Computed values

Compound & Symmetry & Case & lab value & Functional & Remark & Result \\
\hline
antimony & Fm$\bar{3}$m & - & volume = 24.49 Å³/atom (diffraction) & DFT (LDA) & - & atomic volume 25.9 Å³/atom \\
LiMgPdSn-type VFeCoAl & - & (110) facet, 4.0 Å film & - & AM05 & - & magnetic moment 0.00 μ_B/atom \\
RbLaO$_{2}$ & R$\bar{3}$m & (11$\bar{2}$0) facet, 7.5 Å film & - & PBE+D3(BJ) & - & CBM depth below vacuum 1.15 eV \\
Ti$_{4}$CN & F222 & - & - & MACE-MPA-0 (machine-learned potential) & - & formation energy referenced to the I41/amd phases of Ti$_{2}$N and Ti$_{2}$C 4.573 meV atom⁻¹ \\
PdNi & - & (100) film, about 13 Å thick ({111} on the underlying cubic axes), with Pt for the outermost Pd & - & vdW-DF-C09 & - & density of states N(E) averaged over approximately E$_{F}$ ± 0.2 eV 1.712 states/eV per atom; spin polarisation near the Fermi level -75.12 %; maximum spin magnetic moment on a single atom 0.875 μB \\
AgAuTe & Cmcm & (100) surface, 6.6 Å film & - & DFT-PBEsol & - & ionization energy 4.95 eV \\
GeSi3 & P3m1 & (11-20) surface, 7.7 Å film, hydrogen-capped & - & DFT-HSE06 & - & computed smallest direct gap 2.747 eV \\
GaAl$_{5}$N$_{6}$ & P3m1 & neutral Al-on-Ga antisite defect, 48-atom cell & - & HSE06@PBE & - & computed largest gap near E$_{F}$ 4.313 eV; computed ε(lowest unoccupied) − ε(highest occupied) 4.313 eV \\
half-Heusler ZrCoSb & F-43m & Sn substituting for Sb, 1 in 8 & - & mBJ & doubtful: the moment doesn't fit the electron count, so bands are partly filled on this k-mesh & total spin magnetic moment of the cell 0.778 μB; maximum spin magnetic moment on a single atom 0.121 μB \\
Al$_{4}$P$_{2}$AsSb & Cm & (010) facet, 4.1 Å film & - & DFT-PBEsol & doubtful: it includes the strain energy of another functional's geometry & E$_{surf}$ 0.63 J m⁻² \\
MoSi$_{4}$C$_{5}$ & P3m1 & N substituting for C (site 5 of 5), 5% N & - & DFT-PBEsol & - & density of states N(E) averaged over approximately E$_{F}$ ± 0.4 eV 0.253 states/eV per atom \\
NbWMoSi6 & Fmm2 & neutral O interstitial, 27-atom cell, from the pure elements & - & DFT-PBEsol & doubtful: it includes the strain energy of another functional's geometry & E$_{f}$ 1.01 eV \\
tetragonal lead titanate & - & neutral vacancy on the Pb sublattice, under +2% of biaxial strain in the (001) plane, 40-atom cell & - & AM05 & - & computed largest gap near E$_{F}$ 1.833 eV; computed ε(lowest unoccupied) − ε(highest occupied) 0.000 eV \\
Sn$_{2}$ZrTiO$_{6}$ & I4mm & - & - & MACE-MPA-0 (machine-learned potential) & doubtful: it relaxed to a cell whose proportions differ from the given one's by over 8% & maximum zone-centre phonon frequency ω$_{max}$ of the modelled cell 807.7 cm⁻¹ \\
ZrO2 & P42/nmc & (100) surface, 9.0 Å film & ZrO2 (tetragonal, P42/nmc): smallest direct gap = 5.87 eV (film, nanostructure, 5 nm layers in Al2O3 nanolaminate, Al2O3 absorption subtracted, optical transmission and reflection) & BLYP & - & computed smallest direct gap 3.039 eV \\
α-gallium phosphate & P3$_{1}$21 & - & band gap = 7.1 eV & DFT-r2SCAN & - & computed band gap E$_{g}$ 5.41 eV \\
CoPtAl$_{2}$ & P4/mmm & - & - & SevenNet-0 (machine-learned potential) & - & lowest Γ-point phonon frequency excluding acoustic modes (imaginary reported as negative) 45.68 cm⁻¹ \\
Ni$_{8}$Al$_{4}$BiSb$_{3}$ & Cm & - & - & DFT (LDA) & - & computed band gap E$_{g}$ 0.00 eV \\
Hf2WTiC4 & C2/m & neutral W vacancy, 32-atom cell, from the pure elements & - & DFT-r2SCAN & doubtful: it includes the strain energy of another functional's geometry & E$_{f}$ 5.52 eV \\
ZrTiO4 & Pmma & (100) surface, 7.8 Å film & - & r2SCAN+rVV10 & - & CBM depth below vacuum 4.12 eV \\
PdAg2ZnAl4 & Amm2 & - & - & PET-OMAD-S (machine-learned potential) & - & polycrystalline shear modulus in the Voigt-Reuss-Hill approximation 25.46 GPa; modulus of elasticity (Hill average) 70.33 GPa; ν$_{VRH}$ 0.381; longitudinal sound velocity v$_{l}$ (polycrystalline) 4.485 km/s; v$_{t}$ (polycrystal) 1.965 km/s; Debye temperature Θ$_{D}$ from the average sound velocity 264.4 K \\
SnSi$_{7}$Ge$_{8}$ & Pm & neutral vacancy on the Ge sublattice (site 5 of 8), 32-atom cell, from the pure elements & - & SevenNet-l3i5 (machine-learned potential) & - & E$_{f}$ 1.92 eV \\
In5As4Sb & I-4m2 & (100) surface, 4.4 Å film & - & DFT-PBEsol & - & computed band gap E$_{g}$ 1.10 eV \\
SnPt$_{2}$Se$_{6}$ & C2/m & Cl substituting for Se (next to 3 Pt), 1 in 18 & - & vdW-DF-cx & doubtful: it includes the strain energy of another functional's geometry & substitution energy E$_{sub}$ 0.14 eV \\
YSc$_{2}$InN$_{4}$ & I$\bar{4}$m2 & neutral Sc-on-In antisite defect, 32-atom cell, from the pure elements & - & DFT (LDA) & doubtful: it includes the strain energy of another functional's geometry & E$_{f}$ -4.76 eV \\
SnGe$_{3}$ & P3m1 & (11$\bar{2}$0) facet, 8.3 Å film, hydrogen-capped & - & PBEsol+D3(BJ) & - & CBM depth below vacuum 3.51 eV \\
CGeSi$_{4}$ & Imm2 & - & - & rev-vdW-DF2 & doubtful: it includes the strain energy of another functional's geometry & E$_{form}$ 0.25 eV/atom \\
YScN$_{2}$ & P4/mmm & (110) facet, 4.7 Å film & - & PW91 & - & ionization energy 2.81 eV \\
magnesium tin nitride & P3m1 & - & MgSnN2 (alloy, Fm-3m): band gap = 2.3 eV & HSE03 & - & computed band gap E$_{g}$ 0.43 eV \\
CuPd$_{2}$PAs & Pmm2 & - & - & r2SCAN+rVV10 & doubtful: it includes the strain energy of another functional's geometry & formation energy referenced to the Pmm2 phases of Cu$_{3}$PAs and Pd$_{3}$PAs 19.04 meV atom⁻¹ \\
ZrTiSi2 & Pmn21 & (100) surface, 3.7 Å film & - & DFT-r2SCAN & doubtful: it includes the strain energy of another functional's geometry & E$_{surf}$ 1.96 J m⁻² \\
B1 potassium fluoride & - & (001) facet, 10.8 Å film & - & DFT-r2SCAN & doubtful: it includes the strain energy of another functional's geometry & E$_{surf}$ 0.23 J m⁻² \\